Formula	Space group	System	experimental value	Method	Result
ordered Ge0.125Si0.875	P-43m	+2% uniaxial deformation along [111], cell otherwise fixed	-	DFT (PBE)	lowest optical phonon at the zone centre (negative if imaginary) 121.8 cm⁻¹
SnTiS2Se2	-	nanosheet	-	DFT (LDA)	density of states within about 0.2 eV of the Fermi level 0.161 states/eV per atom
2H-WSe2	P63/mmc	-	smallest direct gap 1.69 eV (0 K, reflectance of the A exciton)	DFT (PBE)	computed smallest direct gap 1.566 eV
ordered HgS0.5Se0.5	P3m1	-	-	DFT (PBEsol)	lowest optical phonon at the zone centre (negative if imaginary) 21.94 cm⁻¹
Hf2Zr3O10	I4/mmm	+2.4% biaxial strain in the (001) plane	-	DFT (PBEsol)	strain normal to the (001) plane -0.845 %
tantalum nickel silicide (Ta3NiSi4)	Pm	-	-	PET-OMat-S (machine-learned potential)	energy of formation -0.33 eV/atom
hexagonal GeSb4Te7	P-3m1	-1.2% biaxial strain in the (0001) plane	-	r²SCAN+rVV10	energy relative to the unstrained cell 2.366 meV/atom; mean in-plane stress, positive in tension -1.000 GPa
hcp Au	P63/mmc	started as hcp	volume 17.77 Å³/atom (diffraction)	DFT (PBEsol)	volume 17.0 Å³/atom